Co4 Fe8 Ge3 Pb1 [P-43m] by GGA-PBEsol -> heat of formation -0.03 eV per atom
InBr [Cmcm], -4.5% biaxial strain in the (010) plane, other dimensions held by GGA-PBEsol (remark: doubtful: the gap is so narrow that the bands may be crossed or inverted) -> calculated direct gap E$_{g}$,dir 0.656 eV [lab value: unstrained InBr (Cmcm): smallest direct gap = 2.33 eV (2 K, polarised reflection)]
Cd3 S2 Se2 Sn1 [Pmm2], in the Pb$_{3}$SnS$_{2}$Se$_{2}$ lattice by r²SCAN -> electronic density of states near the Fermi level (within about 0.2 eV) 0.068 states/eV per atom
CH$_{6}$F$_{6}$N$_{3}$As [R-3m] by HSE06+D3(BJ) (remark: without LO-TO splitting) -> top zone-centre optical mode 3727 1/cm